First-principles data

In experiments on AlCo (CsCl type, Pm-3m), the formation enthalpy is -26.4 kcal/mol. At the RPA@r²SCAN level, AlCo (space group #62) (remark: doubtful: it includes the strain energy of another functional's geometry) shows a formation energy of -0.27 eV/atom. At the PET-OMAD-S (machine-learned potential) level, BaLi<sub>2</sub>GeS<sub>4</sub> (space group #121) shows a shear modulus (Hill average) of 21.56 GPa, a Young's modulus (Hill average) of 55.08 GPa, a Poisson's ratio (Hill average) of 0.277, a longitudinal speed of sound in a polycrystal of 4.580 km/s, a transverse speed of sound in a polycrystal of 2.543 km/s and an elastic Debye temperature of 301.3 K. According to PET-MAD-S 1.6 (machine-learned potential), Sr6Pt2Au (space group P-31m) (-1.2% biaxial strain in the (0001) plane) has a volume of 38.7 Å³/atom. At the DFT-r2SCAN level, RbZn2Br5 (space group C2) shows a formation energy of -1.41 eV/atom. According to DFT-r2SCAN, CaTl2As2 (space group P63/mmc) has a density of states within about 0.2 eV of the Fermi level of 0.063 states/eV per atom, a shear modulus (Hill average) of 24.83 GPa, a Young's modulus (Hill average) of 62.48 GPa, an elastic constant C11 of 80.67 GPa, an elastic constant C12 of 22.87 GPa and an elastic constant C13 of 25.23 GPa. At the MACE-MPA-0 (machine-learned potential) level, Hf<sub>4</sub>Zr<sub>2</sub>CoBi<sub>2</sub> (space group #38) shows a volume of 21.7 Å³/atom. At the PET-OMat-S (machine-learned potential) level, Cr<sub>2</sub>Te (space group #63) (remark: doubtful: it relaxed to a cell whose proportions differ from the given one's by over 8%) shows a volume of 19.8 Å³/atom. According to EAM (force field), Ti<sub>2</sub>FePd<sub>9</sub> (space group #123) has a shear modulus (Hill average) of 39.50 GPa, a Young's modulus (Hill average) of 109.3 GPa, an elastic constant C11 of 186.1 GPa, an elastic constant C12 of 143.9 GPa, an elastic constant C13 of 143.8 GPa and an elastic constant C33 of 181.2 GPa. At the HSE06+BSE level, GaSc2N3 (space group Imm2) shows a reflectance at 589 nm of 20.54 % and a refractive index at 589 nm of 2.658. At the PBEsol+D3(BJ) level, rhombohedral As (under an applied pressure of 1 GPa) shows a density of states within about 0.2 eV of the Fermi level of 0.082 states/eV per atom. According to PET-OMat-S (machine-learned potential), In2Ga2S3Te (space group Pm) (remark: doubtful: it relaxed to a cell whose proportions differ from the given one's by over 8%) has a shear modulus (Hill average) of 11.32 GPa, a Young's modulus (Hill average) of 27.59 GPa, a Poisson's ratio (Hill average) of 0.219, a longitudinal speed of sound in a polycrystal of 2.652 km/s, a transverse speed of sound in a polycrystal of 1.591 km/s and an elastic Debye temperature of 173.6 K. At the LAK level, Nb<sub>5</sub>W (space group #65) shows a density of states within about 0.2 eV of the Fermi level of 1.169 states/eV per atom. At the DFT-PBEsol level, Mn<sub>2</sub>CoAl<sub>3</sub> (space group #123) (+1.5% isotropic strain within the (001) plane) shows a lattice constant a of 2.809 Å, a lattice constant c of 9.379 Å, a density of 5.605 g/cm³, a mean distance to the nearest neighbour of 2.507 Å, a shortest distance from Mn to its first shell of neighbours of 2.565 Å and a longest distance from Mn to its first shell of neighbours of 2.809 Å. In the lab, WB (I41/amd) shows a volume of 10.27 Å³/atom (diffraction). According to DFT-r2SCAN, beta-WB (space group Cmcm) has a volume of 10.3 Å³/atom. At the DFT-r2SCAN level, TaPd<sub>2</sub>Au (space group #139) shows a lowest optical phonon at the zone centre (negative if imaginary) of 111.1 cm⁻¹. According to OFR2, Nb<sub>2</sub>SiC (space group #194) has a volume of 13.8 Å³/atom.